DFT results

Q: What does SevenNet-l3i5+D3(BJ) (machine-learned potential) give for wurtzite indium mononitride (No. 186) (+1% biaxial strain parallel to (10$\bar{1}$0)) (remark: without LO-TO splitting)?
A: The highest zone-center phonon is 559 cm⁻¹.
In experiments on InN (F-43m), the highest zone-centre phonon is 457 cm⁻¹ (film, Raman scattering).

Task: estimate the DFT-PBEsol result for rhombohedral NiRuAl$_5$ (No. 160).
Answer: volume 14.4 Å³ per atom

Task: estimate the MACE-MPA-0 (machine-learned potential) result for trigonal TaSiC$_2$ (No. 156).
Answer: volume 12.4 Å³ per atom

Q: What does PET-MAD-S 1.6 (machine-learned potential) give for La2PbHfO6 (R-3) (+3% biaxial strain in the (0001) plane)?
A: The volume is 16.8 Å³ per atom.

Q: What does GW (G0W0@PBE) give for t-hafnium(IV) oxide (sheared by +3% between the [001] and [100] axes)?
A: The calculated smallest direct gap is 6.444 eV.
Measurements on unstrained HfO2 (monoclinic, P21/c) find a smallest direct gap of 5.61 eV (powder, 300 K, diffuse reflectance).

Task: estimate the MACE-MPA-0 (machine-learned potential) result for trigonal Cu$_2$ZnSnO$_4$ (No. 164).
Answer: lowest optical phonon at the zone centre (negative if imaginary) 41.15 cm⁻¹

Task: estimate the r²SCAN+D3(BJ)+SOC result for rock-salt magnesium telluride (under uniaxial strain of -1% in the [111] direction).
Answer: volume 25.6 Å³ per atom
Experimentally, unstrained MgTe (P63mc) has a volume of 32.42 Å³/atom (diffraction).

Task: estimate the PBE+D3(BJ) result for monoclinic NbW$_3$S$_7$Se (No. 6) (under uniaxial strain of +0.75% in the [010] direction).
Answer: volume 18.0 Å³ per atom

Task: estimate the DFT-PBEsol result for tetragonal SmPtGa$_3$ (No. 119) (remark: not the ground state).
Answer: density 9.912 g/cm³, mean distance to the nearest neighbour 2.643 Å, lattice constant a 4.141 Å, lattice constant c 10.84 Å and mean distance from the Sm site to its 16 nearest neighbours 3.295 Å

Task: estimate the GFN1-xTB (tight binding) result for trigonal ordered MoS$_{1.5}$Se$_{0.5}$ (No. 156) (under uniaxial strain of -3% in the [0001] direction) (remark: doubtful: it relaxed to a cell whose proportions differ from the given one's by over 8%).
Answer: hole mass (harmonic mean over directions) 1.033 m_e, energy relative to the unstrained cell 4.821 meV/atom and uniaxial stress, positive in tension -3.025 GPa

Q: What does MACE-MPA-0 (machine-learned potential) give for rhombohedral CoNi$_3$Ge$_4$ (No. 146)?
A: The volume is 12.8 Å³ per atom.

Q: What does DFT-PBEsol give for anatase (titanium(IV) oxide) (under 4 GPa)?
A: The lowest optical phonon at the zone centre (negative if imaginary) is 149.6 cm⁻¹, the mean electronic relative permittivity is 6.707, the long-wavelength refractive index (mean over directions) is 2.590 and the birefringence (extraordinary less ordinary index) is -0.125.
In experiments on TiO2 (anatase, I41/amd) at ambient pressure, the electronic permittivity is 6.25 (at 600 nm), the refractive index is 2.6 (at 589 nm, natural mineral) and the size of the birefringence is 0.073 (at 589 nm, uniaxial negative).